First-principles data

## CrB-type HfAl in Cmcm, no. 63
r2SCAN results
E_form: -0.45 eV/atom
experiment: formation enthalpy = -79.79 kJ/mol (direct synthesis calorimetry)

## tetragonal La3Fe2Si2Se in I4/mmm, no. 139
r2SCAN results
E_form: -0.88 eV/atom

## tetragonal RbIr2Si2 (rubidium iridium silicide) in I4/mmm, no. 139, (001) surface, same orientation, cut at a different position
r2SCAN results
specific surface energy: 0.57 J m-2

## monoclinic CdGa2Se2S2 in P2_1, no. 4
HSE06+D3 results
calculated lowest direct bandgap: 2.88 eV
density ρ: 4.82 g cm⁻³
decomposition energy ΔE_d (compound minus competing phases): 5 meV per atom

## hexagonal CaTc3Co3P4 (calcium technetium cobalt phosphide) in P-6m2, no. 187
r2SCAN results
largest site-resolved magnetic moment: 0.20 Bohr magnetons
net magnetization: 0.05 T
absolute value of the spin polarization at E_F: 19 %
E(lowest non-FM order) − E(FM): 5 meV per magnetic atom

## hexagonal CaCuP (calcium copper phosphide) in P6_3/mmc, no. 194, (0001) surface
r2SCAN+rVV10 results
specific surface energy: 1.39 J m-2

## hexagonal intermetallic HfPt5 in P-62m, no. 189
r2SCAN results
density ρ: 20.03 g cm⁻³
decomposition energy ΔE_d (compound minus competing phases): 85 meV per atom
cohesive energy of the solid: 6.51 eV/atom
N(E_F): 0.53 per eV per atom

## Ca-doped Al (0.24% Ca, grain size d = 60 nm, Σ5(310) GBs)
Our DFT code (PBE) with saddles results
grain-interior solute concentration: 0.027 at%
E_seg: -1.43 eV

## tetragonal dilithium sulfate in I-42d, no. 122
r2SCAN results
density ρ: 2.48 g cm⁻³
cohesive energy of the solid: 4.52 eV/atom
experiment: Li2SO4 (α, monoclinic, P21/c): density = 2.221 g/cm³ (293 K)

## anti-CdCl2-type Cs2O in R-3m, gap: HSE06, wavelength: 589, thickness: 500
HSE06, changed by as much as spin-orbit coupling changes PBE's results
calculated E_g^SOC: 2.26 eV
experiment: band gap = 2.0 eV (approximate)

## triclinic aluminium orthovanadate in P-1, no. 2, neutral O vacancy defect (Va(O))
r2SCAN results
net magnetic moment of the vacancy supercell relative to the pristine supercell: 2 Bohr magnetons

## PtPb2 in I4/mcm, compare: mixture
BEEF-vdW against the same mixture results
remark: relaxed again to a volume 9% larger than its try's
ΔE vs. competing-phase mixture (BEEF-vdW): 15 meV per atom

## MoRuP in Pnma
r2SCAN results
density ρ: 9.36 g cm⁻³
decomposition energy ΔE_d (compound minus competing phases): -40 meV per atom
cohesive energy of the solid: 5.67 eV/atom
N(E_F): 0.41 per eV per atom

## Li4CaCdO4 in P2/m
r2SCAN results
optical dielectric constant calculated with r2SCAN: 3.45

## hexagonal Ni2In
r2SCAN results
E_form: -0.01 eV/atom

## rhombohedral CuZnS2 (copper zinc sulfide) in R3m, no. 160, (11-20) surface
r2SCAN results
specific surface energy: 0.56 J m-2

## Cs2Pt2Ge in Immm
PBE results
E_form: -0.23 eV/atom

## cubic RbKSiF6 in F-43m, no. 216
r2SCAN results
total magnetic moment per atom: 0.00 Bohr magnetons per atom

## threefold vacancy beside Sc in HfO2 at Δμ(O) = −2.6 eV
Our DFT code (r2SCAN, Freysoldt) results
remark: Fermi level 2 eV below the conduction edge
ΔE_f: 2.32 eV

## H/SH-functionalized Si(111) (H:SH = 2:1, ε = −2%)
VASP (HSE06) results
EA: 4.08 eV

## tetragonal AcInSi (actinium indium silicide) in I4_1md, no. 109, (105) surface
r2SCAN results
specific surface energy: 0.76 J m-2

## tetragonal CaOsSi3 (calcium osmium silicide) in I4mm, no. 107, (100) surface
r2SCAN results
specific surface energy: 1.22 J m-2

## cubic PaTe (protactinium telluride) in Pm-3m, no. 221, (210) surface
r2SCAN+rVV10 results
specific surface energy: 1.04 J m-2

## cubic lead zinc tungstate in Fm-3m, no. 225
r2SCAN results
total magnetic moment per atom: 0.00 Bohr magnetons per atom